Computed values

Crystal, Symmetry, Case, Theory, Remark, Result, experiment
GeSb2Te4, R3m, "sheet, 2 layers", HSE, doubtful, ionization potential (IP) 5.3 eV, -
GaInS3, #8, "Ti_Ga defect, 25% Ti-doped", GGA-PBE, -, calculated largest Eg near the Fermi energy 0.759 eV; calculated energy separation between the highest filled and lowest empty states 0.000 eV, undoped GaInS3 (P61): band gap 2.73 eV (imaging spectroscopic ellipsometry)
Ga2BP3, Cc, "neutral B-on-Ga antisite (site 1 of 2), 36-atom cell", DFT-LDA, -, average nearest-neighbor outward relaxation at the defect site -0.252 Å; maximum host-atom displacement Δr_max 0.261 Å, -
GaNaF4, #63, -, PET-MAD-S 1.6 (machine-learned potential), -, cell volume per atom 13 Å3/atom, -
NbTaV2O8, #21, -, r²SCAN, -, average bond length from Ta to its 6 closest atoms 1.983 Å, -
rock-salt MgS, -, -, GGA-PBE, -, length of lattice vector a 5.223 Å, "a = 5.2 Å (cubic, 298 K)"
Cu4Ni (1 0 0), #12, 3.6 Å thick film, PW91, -, work function Φ 4.8 eV, -
TaZrC2, #164, "Hf_Zr defect (site 2 of 2), 1 out of 9", GGA-PBEsol, -, length of lattice vector a 3.216 Å; c 15.75 Å; mean dopant-site bond length (CN = 6) 2.298 Å; volumetric strain based on volume per atom -0.157 %, -
cristobalite-like GeSe2, #122, -, HSE06@PBE, -, calculated smallest direct gap 2.494 eV, GeSe2 (P21/c): band gap 2.5 eV (crystalline)
MoWS4, -, "neutral V_Mo defect in a sheet, 36 atoms per supercell", HSE, -, E_vac − E_CBM 5.4 eV, -
SiSe2, I-42d, "(110) surface, 8.5 Å film", GGA-PBE, -, E_surf 0.4 J/m², -
Ga2S3 (11-20), #167, 9.3 Å thick film, r2SCAN+D3(BJ), -, E_vac − E_CBM 5.6 eV, -
AgP2BiSe6, R-3, "sheet, 1 layer", DFT-LDA, doubtful, ionization potential (IP) 5.9 eV, -
LuYO3, #155, "neutral V_O defect (site 2 of 2), 30 atoms per supercell", GGA-PBE, -, calculated largest Eg near the Fermi energy 2.463 eV; calculated energy separation between the highest filled and lowest empty states 1.367 eV, -
Ag, R-3m, "(10-11) surface, 7.4 Å film", DFT-LDA, -, work function Φ 4.9 eV, "Ag (Fm-3m): work function 4.26 eV (flagged relatively uncertain, photoemission)"
B2 TiRu (1 1 0), -, 10.9 Å thick film, GGA-PBEsol, -, work function Φ 4.6 eV, -
Ge2SiN4, #11, "Al_Ge defect (site 2 of 2), 1 out of 8", PBEsol+D3(BJ), "doubtful: the moment doesn't fit the electron count, so bands are partly filled on this k-mesh", calculated largest Eg near the Fermi energy 2.891 eV; calculated energy separation between the highest filled and lowest empty states 0.000 eV, -
Si2COS (0 1 0), #9, 6.2 Å thick film, GGA-PBE, -, ionization potential (IP) 6.2 eV, -
Ni2CeGe2 (1 0 0), #139, 6.1 Å thick film, GGA-PBEsol, -, E_surf 1.7 J/m², -
AgAlS2, P3m1, "(11-20) surface, 8.7 Å film", PET-MAD-S 1.6 (machine-learned potential), -, E_surf 0.4 J/m², -
Al2In3AsSb4, #160, -, PET-OMat-S (machine-learned potential), -, C44 19.35 GPa; Poisson's ratio (Voigt–Reuss–Hill average) 0.284; empirically predicted hardness HV 3.224 GPa; longitudinal wave velocity of the polycrystalline aggregate 3.800 km s⁻¹; polycrystalline transverse sound velocity 2.087 km s⁻¹; Debye temperature (elastic) 217.0 K, -
SnAl6ZnN8, #6, "neutral V_N defect (site 2 of 6), 32 atoms per supercell", GGA-PBE, -, calculated largest Eg near the Fermi energy 2.207 eV; calculated energy separation between the highest filled and lowest empty states 0.000 eV, -
Mo2SeTe3, P3m1, -, rVV10, -, length of lattice vector a 3.536 Å; c 27.91 Å, -
BAlN2, -, "thin film exposing the (11-20) face, approximately 9 Å thick, indexed in the unit cell of the ordered structure", optB88-vdW, -, calculated Eg 2.8 eV, -
AlIn3N4 (11-20), #156, 8.6 Å thick film, GGA-PBEsol, -, E_surf 1.4 J/m², -
TaNbAsP, Imm2, "(010) surface, 6.8 Å film", GGA-PBE, -, work function Φ 4.7 eV, -
L12 Au3Pt, -, -, GGA-PBE, doubtful, average electron speed at the Fermi level 6.581 10⁵ m/s, -
rock-salt RbH, -, -, GGA-PBEsol, -, cell volume per atom 26 Å3/atom, volume 27.50 Å³/atom (diffraction)
GeSeS, #9, -, GGA-PBE, -, average bond length from Se to its 2 closest atoms 2.396 Å; average bond length from S to its 2 closest atoms 2.255 Å, -
CdHgSeTe, #25, "Sb_Te defect, 25% Sb-doped", TPSS, -, calculated energy separation between the highest filled and lowest empty states 0.000 eV, -
AlGa3P3As (11-20), #160, 7.8 Å thick film, GGA-PBEsol, -, E_surf 0.8 J/m², -
K3P, P63/mmc, -, PBE0@PBE, -, calculated Eg 1.4 eV, -